DFT results

* beta-TeO₃: r2SCAN+rVV10 atomic volume 11.3 Å^3/atom [experimental value: volume 11.27 Å³/atom (diffraction)]
* Ta4Rh5Si3 (space group Pm), no spin: PBE formation energy -0.66 eV per atom
* YNi2Ge2 (space group I4/mmm): PBE formation energy -0.70 eV per atom
* iron beryllium boride Fe₄BeB (space group P4/mcc): r²SCAN largest local moment 2.56 μB, μ_0M_s 1.93 T, absolute value of the spin polarization at E_F 28 %, energetic preference for ferromagnetism over the lowest-lying alternative ordering 186 meV per magnetic atom
* Co5Si2B (space group I4/mcm): PBE calculated bandgap 0.00 eV
* BaB₂O₃F₂ (space group P6₃cm): PBE mass density 4.50 g/cc, formation energy with respect to competing phases 19 meV per atom, atomisation energy per atom 6.19 eV per atom
* diamond-like BC₅ (space group P3m1): PBE formation energy 0.26 eV per atom
* Ho-Tl compound HoTl₃ (space group Pm-3m): PBE mass density 11.92 g/cc, formation energy with respect to competing phases -15 meV per atom, DOS(E_F) 0.51 per eV per atom
* B3 MgTe: HSEsol calculated smallest valence-to-conduction band separation at the same k-point 3.25 eV, calculated energy gap including spin-orbit interaction 2.96 eV, mass density 3.80 g/cc, formation energy with respect to competing phases -473 meV per atom [experimental value: band gap 3.5 eV (quoted in the Experimental column of Table 1); MgTe (wurtzite, P63mc): density 3.86 g/cm³ (calculated (X-ray) density)]
* protactinium cobalt antimonide Pa₃Co₃Sb₄ (space group I-43d): r2SCAN+rVV10 formation energy -0.68 eV per atom
* La-Ir-Zn compound La₂Ir₂Zn (space group Immm): r²SCAN atomic volume 22.0 Å^3/atom
* beryllium molybdenum oxide BeMoO₄ (space group P3₁21): r²SCAN calculated smallest valence-to-conduction band separation at the same k-point 4.55 eV
* CaPb2As2 (space group R-3m): r2SCAN+rVV10 magnetic moment per atom 0.00 μ_B/atom
* rubidium palladium chromium fluoride RbPdCrF₆ (space group F-43m): r2SCAN+U atomic volume 15.2 Å^3/atom
* Cs2AgNbSe4 (space group Fddd): r2SCAN+rVV10 mass density 4.71 g/cc, formation energy with respect to competing phases -39 meV per atom, atomisation energy per atom 3.91 eV per atom
* barium samarium copper selenide BaSmCuSe₃ (space group Cmcm): PBE (remark: 4f levels left out) calculated smallest valence-to-conduction band separation at the same k-point 1.19 eV
* potassium cobalt oxide KCoO₂ (space group I-42d): r²SCAN magnetic moment per atom 0.00 μ_B/atom
* Be₂H(NH₂)Br₂ (space group C2): an optimally tuned hybrid with spin-orbit coupling calculated bandgap 8.17 eV
* americium ruthenium phosphide AmRu₂P₂ (space group I4/mmm): r²SCAN magnetic moment per atom 1.35 μ_B/atom
* Tl₂CdSiTe₄ (space group I-42m): r2SCAN+rVV10 mass density 6.99 g/cc, formation energy with respect to competing phases -20 meV per atom, atomisation energy per atom 2.96 eV per atom [experimental value: density 7.075 g/cm³ (tetragonal, X-ray density)]
* Tl4Cu3F12 (space group Immm): r²SCAN magnetic moment per atom 0.05 μ_B/atom
* silver zirconium selenide Ag₂Zr₅Se₁₁ (space group C2/m): r2SCAN+rVV10 mass density 5.77 g/cc, formation energy with respect to competing phases 39 meV per atom, atomisation energy per atom 4.96 eV per atom
* Ru₈B₇P (space group Amm2), compare: mixture: RPBE RPBE equilibrium volume 10.76 Å^3/atom, RPBE enthalpy of formation ΔH_f at 0 K -0.322 eV per atom
* Li-Sr compound LiSr (space group Pm-3m): r²SCAN atomic volume 39.1 Å^3/atom
* potassium lead sulfide K₂PbS₃ (space group Cmc2₁): r2SCAN+rVV10 magnetic moment per atom 0.00 μ_B/atom
* sodium manganese fluoride NaMnF₄ (space group C2/m), double counting: following, kelvin: 600: PBEsol+DMFT at 600 K, paramagnetic DMFT-calculated electronic gap of the paramagnet 3.3 eV, largest dynamically screened local magnetic moment along a single axis in the paramagnetic phase (DMFT) 3.9 μB, maximum instantaneous local moment along a single axis (DMFT) 3.98 μB
* LaGdI₅Br (space group P1): r2SCAN+rVV10 formation energy -1.72 eV per atom
* NiSiP2 (space group P-1): PBE formation energy -0.31 eV per atom
* La₂NBr₃ (space group Ibam): r2SCAN+rVV10 mass density 5.42 g/cc, formation energy with respect to competing phases 20 meV per atom, atomisation energy per atom 5.18 eV per atom
* samarium copper phosphide SmCuP₂ (space group I4/mmm): r²SCAN atomic volume 17.6 Å^3/atom [experimental value: volume 17.90 Å³/atom (diffraction)]
* rubidium mercury fluoride RbHg₂F₆ (space group P4/m): r²SCAN calculated bandgap 0.00 eV
* VPS (space group Pmn21): r²SCAN mass density 3.82 g/cc, atomisation energy per atom 4.42 eV per atom, DOS(E_F) 0.039 per eV per atom